Crystal & Space group & Case & experimental value & Functional & Remark & Volume [Å³ per atom] \\
\hline
VAs$_2$ & I4/mmm & - & - & r2SCAN+D3(BJ) & - & 14.9 \\
4H-ZnS & - & - & volume = 19.81 Å³/atom (4-layer polytype, diffraction) & vdW-DF-C09 & - & 19.8 \\
Al$_2$In$_6$O & Fm$\bar{3}$m & - & - & MACE-MPA-0 (machine-learned potential) & - & 23.5 \\
CrCa$_2$O$_3$Br & P4/nmm & - & - & rVV10 & not the ground state & 15.6 \\
Mn$_3$CaSiGe$_3$O$_{12}$ & R$\bar{3}$ & - & - & PET-OMat-S (machine-learned potential) & not the ground state & 10.0 \\
ZnTiLa$_2$As$_2$O$_2$ & P$\bar{4}$m2 & -1.5% [100] uniaxial strain & - & DFT (PBEsol) & - & 18.5 \\
InCo$_3$Y$_3$ & Cmcm & - & - & DFT (r2SCAN) & - & 20.4 \\
CoPd5Si3 & I-4m2 & - & - & BEEF-vdW & - & 15.3 \\